CrIr3 (space group P63/mmc, no. 194), +1.5% uniaxial strain along [0001] by DFT (PBEsol) → unit cell dimension a 5.362 Å, lattice parameter c 4.331 Å, crystallographic density Dx 19.36 g/cm^3, mean nearest-neighbour (NN) spacing 2.651 Å, shortest center-to-vertex distance in the Cr coordination polyhedron 2.652 Å, distance from chromium to the furthest atom in its first coordination sphere 2.681 Å
O7Sb2Zn2 (space group C2/m, no. 12), -1.2% uniaxial strain along [001] by hybrid DFT (HSE06) → distance from antimony to the furthest atom in its first coordination sphere 2.016 Å, average transverse strain 0.397 %
Ag7Au (space group C2/m, no. 12), on the lattice of Ag7Cu by EAM (force field) → B0 120 GPa
BeHgC2N4 (space group C222) by DFT (PBEsol) → mean atomic volume 13 A^3/atom
Ge2STe (space group R3m, no. 160), +1.5% biaxial strain in the (0001) plane by DFT (PBEsol) → unit cell dimension a 4.029 Å, lattice parameter c 19.39 Å, crystallographic density Dx 5.570 g/cm^3, mean nearest-neighbour (NN) spacing 2.730 Å, shortest center-to-vertex distance in the Te coordination polyhedron 2.832 Å, distance from tellurium to the furthest atom in its first coordination sphere 3.049 Å
Ca5Ir3S12 (space group P-62m), -0.8% uniaxial strain along [1-100] by DFT (r2SCAN) → density of states within about 0.4 eV of the Fermi energy 0.641 states/eV per atom, energy relative to the unstrained structure 0.082 meV per atom, stress along the uniaxial loading direction (positive for tension) -0.218 GPa
hydrogen chloride (space group Pnma, no. 62), at 6 GPa by DFT-LDA → mean atomic volume 12 A^3/atom; vs observed: HCl (Cmc21) at ambient pressure: volume 19.77 Å³/atom (diffraction)
LaN2OTa (space group Fmmm, no. 69), +0.5% biaxial strain in the (100) plane by hybrid DFT (HSE06) → calculated band gap 1.6 eV; vs observed: unstrained LaN2OTa (monoclinic perovskite, C2/m): band gap 1.95 eV (powder, UV-vis diffuse reflectance)